Formula, Symmetry, Case, Functional, Remark, Result, experimental value
half-Heusler VNiAs, -, -, DFT (r2SCAN), -, total magnetic moment per atom 0.67 μ_B/atom, -
Nb3AsP2, C2, -, DFT (PBEsol), -, compression modulus 193 GPa, -
titanium dioxide (TiO2), Fd-3m, -, CHGNet 0.3.0 (machine-learned potential), -, compression modulus 108 GPa, "TiO2 (rutile, P42/mnm): bulk modulus = 224 GPa"
C2 N2 Ti1 W3, P3m1, -0.8% uniaxial strain along [1-100], DFT (PBEsol), -, mean lateral strain ε_lat 0.197 %, -
VFe, Pm-3m, -, DFT (PBEsol), -, total magnetic moment per atom 0.38 μ_B/atom, "saturation moment per atom = 0.49 μB (CuZn type, 0 K, ordered state)"
Hf1 O8 Ti1 Zr2, I-42m, "+3% biaxial strain in the (100) plane, other dimensions held", DFT (PBEsol), -, electron effective mass m* 2.77 m₀, -
PbZrO2Se, P4/mmm, at 15 GPa, DFT (PBEsol), doubtful: the cell may not be fully relaxed, reciprocal of the direction-averaged inverse hole effective mass 0.152 m₀, -
Ni1 Ru1 Si4, R-3m, -, PET-OMat-S (machine-learned potential), -, volume per atom 14.3 A^3/atom, -
Ge1 O7 Sc2 Si1, Cm, -, rigid-ion Morse (force field), without LO-TO splitting, top zone-centre optical mode 1041 cm-1, -
Mg4 Mn1 O5, R-3m, -1.6% uniaxial strain along [0001], PBE+U, -, largest single-site spin moment (m_max) 4.525 Bohr magnetons, -
lithium sulfide (Li2S), Pn-3m, -, DFT (r2SCAN), -, volume per atom 23.6 A^3/atom, Li2S (Fm-3m): volume = 15.62 Å³/atom (diffraction)
Cd1 Hg1 S2, P-4m2, -, DFT (PBE), -, electron effective mass m* 0.04 m₀, -
Ta2GeSi3, Amm2, -, PW91, -, N(E) within ~0.2 eV of E_F 0.287 states/eV per atom, -
Cd2 Hg2 Se1 Te3, Pm, -, DFT (PBEsol), -, volume per atom 33.0 A^3/atom, -
Ba3 O4 Sr1, Pm-3m, +4.5% uniaxial strain along [001], DFT (PBE), doubtful, energy difference ΔE with respect to the unstrained lattice 10.43 meV per atom, -
L12 triiron aluminide, -, -, vdW-DF, -, N(E) within ~0.2 eV of E_F 0.473 states/eV per atom; average band velocity magnitude at E_F 2.965 10⁵ m/s; spin polarisation of the electronic states near the Fermi level -56.46 %; largest single-site spin moment (m_max) 2.396 Bohr magnetons, "Fe3Al (phase not stated): ordered moment = 1.46 μB (for Fe, Fe_A site, simple-cubic sublattice, neutron diffraction)"
KLaAsCl, R3m, -, DFT (PBEsol), -, calculated smallest direct gap 1.757 eV, -
magnesium tin nitride (MgSnN2), R-3m, -, revTPSS, -, volume per atom 15.3 A^3/atom, -
AuGaSTe, R3m, -, PET-OMAD-S (machine-learned potential), -, Hill shear modulus 14.02 GPa; Young's modulus (Voigt–Reuss–Hill average) 38.72 GPa; C11 95.95 GPa; C12 65.87 GPa; C13 25.98 GPa; C33 76.77 GPa, -
Ga1 N2 Sc1, C2/m, -, PET-MAD-S 1.6 (machine-learned potential), -, volume per atom 10.4 A^3/atom, -
HfMoSe2Te2, -, sheet, DFT (PBE), doubtful, largest single-site spin moment (m_max) 0.276 Bohr magnetons, -
In5AlN6, P-4m2, +0.75% biaxial strain in the (001) plane, DFT (r2SCAN), -, ε_⊥ (normal to the (001) plane) -0.991 %, -
Ag1 Cl1 In1 P1, P-6m2, at 6 GPa, DFT (PBE), -, calculated bandgap energy 0.00 eV, -
O8 Si3 Zr1, Fmm2, -1% uniaxial strain along [001], DFT (PBE), -, calculated smallest direct gap 4.896 eV, -
Al2 In4 P3 Sb3, P3m1, +2.25% uniaxial strain along [0001], DFT (PBEsol), -, energy difference ΔE with respect to the unstrained lattice 4.028 meV per atom; uniaxial tensile stress (negative in compression) 2.067 GPa, -
molybdenum disulfide (MoS2), -, "atomically thin sheet, +3.6% biaxial strain in its plane", non-SCC DFTB+LJ (tight binding), without LO-TO splitting, top zone-centre optical mode 691 cm-1, -
Ba2PrCu3O7, Pmmm, -, DFT (PBEsol), -, N(E) within ~0.4 eV of E_F 0.730 states/eV per atom; spin polarisation of the electronic states near the Fermi level 59.08 %; largest single-site spin moment (m_max) 1.251 Bohr magnetons, "ordered moment = 0.74 μB (for Pr, neutron powder diffraction)"
Hf3 S4 Se2, -, atomically thin sheet, DFT (PBEsol), -, mean nearest-neighbor separation 2.549 Å; geometric thickness (center to center of the outermost atoms) 3.053 Å; a-axis lattice constant 3.632 Å; cell parameter along the b axis 18.84 Å; average Hf-site bond length (6 nearest neighbors) 2.569 Å, -
N4 Nb1 O4 Ta3, Cm, +3% biaxial strain in the (001) plane, DFT (PBEsol), -, volume per atom 14.0 A^3/atom, -
Au1 O2 V1, R-3m, no spin, PBE+D3(BJ), -, calculated bandgap energy 0.00 eV, -
Al1 Ga2 In3 P6, P31m, -1% biaxial strain in the (0001) plane, HSE06@PBE, -, calculated smallest direct gap 1.841 eV, -
Pt2GeSi, Pmc21, -, LAK, -, N(E) within ~0.4 eV of E_F 0.223 states/eV per atom, -